LDA gives CdSnO2 [P4mm, tetragonal] (remark: doubtful: it includes the strain energy of another functional's geometry) a formation energy of -1.2 eV per atom. GGA-PBE predicts that ordered CdSe0.5Te0.5 [R-3m, rhombohedral] has a formation energy of -0.4 eV per atom. GGA-PBE gives ordered Ti0.5Zr0.5Se2 [Imma, orthorhombic] a formation energy of -1.2 eV per atom. rev-vdW-DF2 predicts that ordered TiSi0.75Ge0.25 [P2/m, monoclinic] has a formation energy of -0.5 eV per atom. GGA-PBE gives SmCoIn [Pnma, orthorhombic] a formation energy of -0.3 eV per atom. r2SCAN+SOC predicts that Ti2PtCu [P4/mmm, tetragonal] (remark: doubtful: it includes the strain energy of another functional's geometry) has a formation energy of -0.5 eV per atom. GGA-PBE predicts that Dy2CoTl8 [P4/mmm, tetragonal] has a formation energy of -0.1 eV per atom. GGA-PBE gives NdNi5Hg [Pnma, orthorhombic] a formation energy of -0.2 eV per atom. PBE+U predicts that Ca3FeF8 [Cmcm, orthorhombic] has a formation energy of -3.8 eV per atom. PET-MAD-S 1.6 (machine-learned potential) gives NbCl5 [I4/m, tetragonal] (remark: doubtful: it includes the strain energy of another functional's geometry) a formation energy of -1.4 eV per atom. In the lab, NbCl5 (C2/m) shows a formation enthalpy of -797.7 kJ/mol (at 298 K). GGA-PBEsol gives ordered Cs0.5K0.5PbBr3 [P4/mmm, tetragonal] a formation energy of -1.3 eV per atom. MACE-MPA-0 (machine-learned potential) predicts that C36 Laves phase TiCo2 has a formation energy of -0.3 eV per atom. GGA-PBE gives ordered Si0.5Ge0.25Sn0.25 [P3m1, trigonal] a formation energy of 0.1 eV per atom. PBE+D3(BJ) gives ordered Ta0.25Nb0.75S2 [P2/m, monoclinic] a formation energy of -1.1 eV per atom. r²SCAN gives NaTa2O5 [Cmmm, orthorhombic] a formation energy of -2.8 eV per atom. LDA gives Li2Pd3SO8 [R-3m, rhombohedral] (remark: doubtful: it includes the strain energy of another functional's geometry) a formation energy of -1.1 eV per atom. rSCAN gives WMo2HfTe8 [Pm, monoclinic] (remark: doubtful: it includes the strain energy of another functional's geometry) a formation energy of -0.3 eV per atom. GGA-PBE gives RbSrBr2I [P4/mmm] a formation energy of -1.9 eV per atom. MACE-MPA-0+D3(BJ) (machine-learned potential) gives AlBNP [P-6m2, hexagonal] (remark: doubtful: it relaxed to a cell whose proportions differ from the given one's by over 8%) a formation energy of -0.4 eV per atom. rVV10 predicts that TiMo3Se8 [P-6m2, hexagonal] has a formation energy of -0.7 eV per atom. GGA-PBE gives AsSe [Fm-3m, cubic] a formation energy of 0.1 eV per atom. In experiments on As4Se4 (monoclinic, P21/c), the formation enthalpy is -154 kJ/mol (298.15 K). GGA-PBE gives WVO4 [I-4m2, tetragonal] (remark: doubtful: it includes the strain energy of another functional's geometry) a formation energy of -2.1 eV per atom. PBE+D3(BJ) predicts that ordered InTe0.5Se0.25S0.25 [P3m1, trigonal] has a formation energy of -0.4 eV per atom. MACE-MPA-0 (machine-learned potential) predicts that LiMgPt4 [P-6] has a formation energy of -0.5 eV per atom. MACE-MPA-0 (machine-learned potential) predicts that ordered Sc0.6Ga0.2Al0.2N [Cm, monoclinic] has a formation energy of -1.4 eV per atom. GGA-PBE gives InSn [Pm-3m] a formation energy of 0.0 eV per atom. GGA-PBEsol gives InCu7O4 [P2/m, monoclinic] a formation energy of -0.4 eV per atom. r2SCAN+rVV10 gives BePb4SSe4 [I4mm, tetragonal] (remark: doubtful: it includes the strain energy of another functional's geometry) a formation energy of -0.5 eV per atom. GGA-PBEsol gives ordered In0.5Al0.5N [R-3m, rhombohedral] a formation energy of -0.5 eV per atom. SevenNet-0 (machine-learned potential) predicts that WCo2 [Fd-3m, cubic] has a formation energy of -0.1 eV per atom. LDA predicts that NbMo4 [I4/mmm] (remark: doubtful: it includes the strain energy of another functional's geometry) has a formation energy of 0.3 eV per atom. SevenNet-0 (machine-learned potential) predicts that ordered GeS0.25Se0.5Te0.25 [Pm, monoclinic] (remark: doubtful: it includes the strain energy of another functional's geometry) has a formation energy of -0.2 eV per atom.